Fe5Pd7 (P4/mmm); r2SCAN meta-GGA; K0: 180 GPa
C4N6 (Cmce); HSE06 hybrid DFT; valence band complexity factor Nv*K* from HSE06: 1.0; smallest principal hole effective mass (HSE06): 2.22 mₑ; HSE06 hole effective mass along the heaviest direction: 10.58 mₑ; smallest HSE06 direct gap between the top two valence bands near the band edge: 0.00 eV; assured HSE06 complexity factor for holes: 1.0; assured m*_DOS,h (HSE06): 3.68 mₑ
CrPd2Cu (P4/mmm); r2SCAN meta-GGA; energy width of the hyperbolic regime: 0.00 eV; C* value in CIELAB colour space: 4; lightness index L*: 79; a*: 4; yellowness (b*): 0.0; minimum principal-axis plasma energy ħω_p,min: 4.38 eV
La4Cu3MoO12 (P21/m); r²SCAN+U (remark: the magnetic order is undecided); net magnetization: 0.00 μ_B/atom
ZnGa2GeN4 (Pmn21); HSE06 hybrid DFT; theoretical minimum direct band gap: 3.23 eV; theoretical SOC-corrected band gap: 3.22 eV; vs experiment: ZnGa2GeN4 (alloy, P63mc): band gap 3.02 eV
Cs2SnTe2Se (C2/m); r²SCAN+rVV10; net magnetization: 0.00 μ_B/atom
NiGeO3 (R-3), temperature: 300; r²SCAN+U (remark: without scattering by spins); largest principal value of the r2SCAN+U BTE lattice thermal conductivity tensor at 300 K: 18.86 W m-1 K-1; orientation-averaged κph at 300 K with all elements monoisotopic (Boltzmann transport, r2SCAN with a Hubbard U correction): 18.49 W m-1 K-1; r2SCAN+U phonon thermal conductivity in the a direction at 300 K from Boltzmann transport theory: 18.86 W m-1 K-1; κ_lat,b (300 K, BTE, r²SCAN+U): 18.86 W m-1 K-1; c-axis lattice thermal conductivity at 300 K from the Boltzmann transport equation with r2SCAN+U: 16.45 W m-1 K-1
CdZnSi2P4 (I-4); HSE06 hybrid DFT; theoretical bandgap: 2.12 eV
Hf3GaN (Cmcm); r²SCAN+rVV10; intermediate-to-maximum principal plasma frequency ratio: 0.60; solar absorption efficiency of a flat surface: 48 %; light transmittance τv of a layer of thickness 10 nm under daylight illumination: 27 %; plasmonic FOM (−Re ε/Im ε) at 1550 nm: 0.56; optical reflectivity at a wavelength of 1550 nm: 67 %; polarization contrast in reflectance at 1550 nm: 31 points
Pr3GaTe2 (1 0 3) (Fddd); r²SCAN+rVV10; E_vac − EF: 3.52 eV
KAgCd (Imm2); r2SCAN meta-GGA; average volume per atom: 28.5 Å3/atom
In2Se (P-3m1); r²SCAN+rVV10; crystal density: 6.39 g/cm^3; energy relative to the most stable decomposition products: 47 meV atom⁻¹; cohesive energy Ec: 3.04 eV/atom; DOS at EF: 0.29 per eV per atom; vs experiment: In2Se (phase not stated): density 6.17 g/cm³
Zn2Si2As3P (C2); HSE06 hybrid DFT; theoretical minimum direct band gap: 1.77 eV; theoretical SOC-corrected band gap: 1.72 eV
Dy3GaO6 (Cmc21); r²SCAN+rVV10; total (electronic + ionic) dielectric constant: 13.0
TiSn2O4 (P42/mbc); r2SCAN meta-GGA; highest principal lattice thermal conductivity (LTC) at 300 K from an r2SCAN phonon BTE calculation: 5.69 W m-1 K-1
Gd3AlO (P4/mbm); r2SCAN meta-GGA; site magnetic moment (max.): 7.08 Bohr magnetons; magnetisation μ0M: 2.39 T; abs((N_↑ − N_↓)/(N_↑ + N_↓)) at EF: 28 %; energy by which FM order is favored over the best competing order: 5 meV per magnetic atom
Pr2C2Te (C2/c); r2SCAN meta-GGA; K0: 68 GPa
Sc2OI3 (1 0 0) (C2/m); r²SCAN+rVV10; ionisation energy: 4.48 eV
Ba2La4CuPtO10 (Cmmm); r²SCAN+U, with HSE06's ε∞; highest phonon frequency at Γ with the non-analytical term correction: 698 cm^-1; static birefringence: 0.596
alpha-GaN; Kwant, on bands from HSE06 with spin-orbit coupling; zero-bias tunnelling resistance-area product R0A: 4.7 log₁₀ of Ω cm²; reverse tunneling current at VR = 0.3 V: -3 log₁₀ of A/cm²
Nb3Rh7 (C2/m); r2SCAN meta-GGA; average volume per atom: 14.8 Å3/atom
Cd4Ga2O7 (P63/mmc); r2SCAN meta-GGA; average volume per atom: 13.6 Å3/atom
Ag3AsSe4 (1 2 0) (Pmn21); r2SCAN meta-GGA (remark: perhaps lowered by a distortion); E_surf: 0.19 J/m²
NaSmSe2 (R-3m); HSE06 hybrid DFT (remark: 4f levels left out); theoretical minimum direct band gap: 3.47 eV
BiPtSe (P213); r²SCAN+rVV10; K0: 106 GPa
CdBeS2 (Pna21); TASK; theoretical bandgap: 4.06 eV
Zr8C4N (R-3m); linear response in r²SCAN; electron-phonon coupling constant: 0.23
Y2Rh3Ga5 (Ibam); anisotropic Eliashberg theory in r²SCAN; anisotropic Migdal–Eliashberg critical temperature Tc (r²SCAN, SOC-corrected where applicable): 0.0 K
MgNiP4O12 (C2/c); r²SCAN+U (remark: without scattering by spins); r2SCAN+U phonon thermal conductivity in the a direction at 300 K from Boltzmann transport theory: 2.49 W m-1 K-1; κ_lat,b (300 K, BTE, r²SCAN+U): 2.88 W m-1 K-1; c-axis lattice thermal conductivity at 300 K from the Boltzmann transport equation with r2SCAN+U: 2.39 W m-1 K-1; largest principal value of the r2SCAN+U BTE lattice thermal conductivity tensor at 300 K: 2.88 W m-1 K-1; orientation-averaged κph at 300 K with all elements monoisotopic (Boltzmann transport, r2SCAN with a Hubbard U correction): 2.58 W m-1 K-1
Ni4AlGe3 (R3); r2SCAN meta-GGA; shear modulus: 47 GPa; tensile modulus: 127 GPa
Cu2HgSnTe4 (I-42m); GGA-PBEsol; net magnetization: 0.00 μ_B/atom
Dy2CO (C2/c); r2SCAN meta-GGA; formation energy per atom: -1.99 eV/atom